cesium manganese fluoride CsMnF₄ (P4/n, tetragonal) / r2SCAN+U / volume: 16.8 Å3/atom; vs experimental value: volume 17.45 Å³/atom (293 K, diffraction)
barium platinum chloride BaPtCl₄ (P4₂/mmc, tetragonal) / DFT-r2SCAN / volume: 32.1 Å3/atom
strontium lanthanum zinc oxide SrLa₂ZnO₅ (I4/mcm, tetragonal) / DFT-PBE / volume: 15.1 Å3/atom
Ni₂Mn₂AsP (P4̄m2, tetragonal) / DFT-r2SCAN / volume: 14.1 Å3/atom
RbHgAs (P63/mmc) / DFT-r2SCAN / volume: 32.3 Å3/atom
Li₂GeAs₂ (C2/c, monoclinic) / DFT-r2SCAN / volume: 20.9 Å3/atom
Ge (I4/mmm, tetragonal) / DFT-r2SCAN / volume: 24.2 Å3/atom; vs experimental value: Ge (Fd-3m): volume 22.63 Å³/atom (298 K, diffraction)
lutetium vanadium boride LuVB₄ (P6/mmm, hexagonal) / DFT-r2SCAN / volume: 9.3 Å3/atom